W$_{2}$Te$_{3}$Se (Cm) by rVV10 -> calculated E$_{gap}$ 0.8 eV
Ge4RuP4 (P1), -1.5% biaxial strain in the (001) plane by vdW-DF3-opt2 -> mean atomic volume 18 Å3/atom
Cu$_{2}$SnCl$_{6}$ (R3) by rVV10 -> minimum optical phonon frequency ω$_{min}$ at the Γ point (imaginary modes negative) 62.55 cm⁻¹
Ca2MgGa3 (R-3m) by PBEsol -> product of resistivity and electron mean free path along the c direction 15.52 10⁻¹⁶ Ω m²
Cd$_{2}$Zn$_{2}$STe$_{2}$Se (Pm) by HSE06 -> average distance between Te and its 4 nearest neighbours 2.711 Å, average distance between Se and its 4 nearest neighbours 2.611 Å
BaSrRh2Co2As4 (C222) by PBEsol -> bulk modulus B$_{0}$ 85 GPa
AgSn$_{2}$Te$_{3}$ (Immm), +2% uniaxial strain along [010] by PET-MAD-S 1.6 (machine-learned potential) -> minimum optical phonon frequency ω$_{min}$ at the Γ point (imaginary modes negative) -35.56 cm⁻¹
CaRh$_{2}$TlSn (I4mm), at 5 GPa by r2SCAN+rVV10+SOC -> D(E) averaged from about 0.2 eV below to about 0.2 eV above E$_{F}$ 0.401 states/eV per atom
Ca$_{2}$CoPtN (P4/mmm) by r²SCAN -> enthalpy of formation -0.7 eV atom⁻¹
Cd$_{2}$SrBr$_{6}$ (P$\bar{6}$2m) by PBE0 -> calculated direct gap E$_{g}$,dir 2.840 eV
CsSiS$_{3}$ (P$\bar{1}$), +1.5% uniaxial strain along [100] by optB88-vdW -> mean atomic volume 28 Å3/atom
Sn2GeSi9 (P3m1) by HISS -> mean atomic volume 22 Å3/atom
KAg$_{2}$PSe$_{4}$ (I$\bar{4}$2m) by PBEsol -> enthalpy of formation -0.4 eV atom⁻¹
Mg$_{6}$Ga$_{2}$N (Fm$\bar{3}$m) by PBEsol -> D(E) averaged from about 0.2 eV below to about 0.2 eV above E$_{F}$ 0.437 states/eV per atom
CaMgLi (I4mm) by HSE12s -> D(E) averaged from about 0.2 eV below to about 0.2 eV above E$_{F}$ 0.564 states/eV per atom, average Fermi velocity 5.864 10⁵ m/s
KZrSbO5 (C2/c) by LDA (remark: doubtful: it includes the strain energy of another functional's geometry) -> enthalpy of formation -2.5 eV atom⁻¹
TaNb$_{2}$Mo$_{5}$ (I4/mmm) by PET-OMat-S (machine-learned potential) (remark: without LO-TO splitting) -> maximum zone-center phonon frequency (no LO-TO splitting) 259 cm⁻¹
LaAl$_{2}$Si$_{2}$ (P$\bar{3}$m1), on the lattice of MgAl2Si2 by PBEsol -> avg. NN distance r$_{NN}$ 2.530 Å, mean bond length between the La site and its 6 nearest neighbours 2.923 Å
Cs$_{2}$MgI$_{2}$Cl$_{2}$ (I4/mmm) by r²SCAN -> low-frequency dielectric constant 14
TiNbRu$_{3}$Ag (Amm2) by HISS -> mean atomic volume 15 Å3/atom
K4PdPtS4 (Cm) by r²SCAN -> average electronic part of the relative permittivity 4.954, direction-averaged n(0) 2.226
AuCuSb$_{2}$Se$_{4}$ (I$\bar{4}$) by r²SCAN (remark: without LO-TO splitting) -> maximum zone-center phonon frequency (no LO-TO splitting) 166 cm⁻¹
BaCaTe$_{2}$ (P4/mmm) by M11 -> calculated direct gap E$_{g}$,dir 6.664 eV
Cs$_{2}$TiSe$_{3}$ (Cmcm), +2% biaxial strain in the (010) plane, other dimensions held by PBEsol -> calculated direct gap E$_{g}$,dir 0.918 eV
Ti$_{2}$BP (P6$_{3}$/mmc) by LDA -> D(E) averaged from about 0.2 eV below to about 0.2 eV above E$_{F}$ 0.313 states/eV per atom
CsKRb$_{2}$Ag$_{4}$Te$_{4}$ (I4mm) by r2SCAN+D4 (remark: doubtful) -> reciprocal of the direction-averaged inverse hole effective mass 0.468 m_0
Cu$_{2}$MnSiSe$_{2}$Te$_{2}$ (Fmm2) by r²SCAN -> reciprocal of the direction-averaged inverse hole effective mass 0.277 m_0, max. atomic spin moment m$_{s}$ 4.423 μ_B
Ca$_{2}$Zn$_{2}$SeTe$_{3}$ (Cm) by r2SCAN+D4 -> average electronic part of the relative permittivity 6.633, direction-averaged n(0) 2.576
Co4N (Pm-3m), +2% uniaxial strain along [111] by r²SCAN -> magnetic moment per atom 1.3 Bohr magnetons per atom
Ba$_{3}$SrNb$_{2}$O$_{9}$ (P$\bar{3}$m1) by PBEsol -> mean atomic volume 15 Å3/atom [expt.: Ba3SrNb2O9 (P63/mmc): volume 16.33 Å³/atom (diffraction)]
BiNbO$_{4}$ (C2/c) by RS-DDH -> calculated direct gap E$_{g}$,dir 3.943 eV [expt.: BiNbO4 (P-1): band gap 3.36 eV (powder, diffuse reflectance)]
MoZn$_{5}$ (Cmmm) by PBEsol -> bulk modulus B$_{0}$ 132 GPa